1. vacancy-ordered double perovskite rubidium chloroplatinate (space group Fm-3m, no. 225), ε_biax = +0.5% in the (001) plane: DFT (PBEsol) average volume per atom 27.1 Å3/atom; vs measured: unstrained Rb2PtCl6 (Fm-3m): volume = 26.81 Å³/atom (diffraction)
2. Sr2TaZrO6 (space group R-3, no. 148): WC density of states N(E) averaged over approximately E_F ± 0.2 eV 0.210 states/eV per atom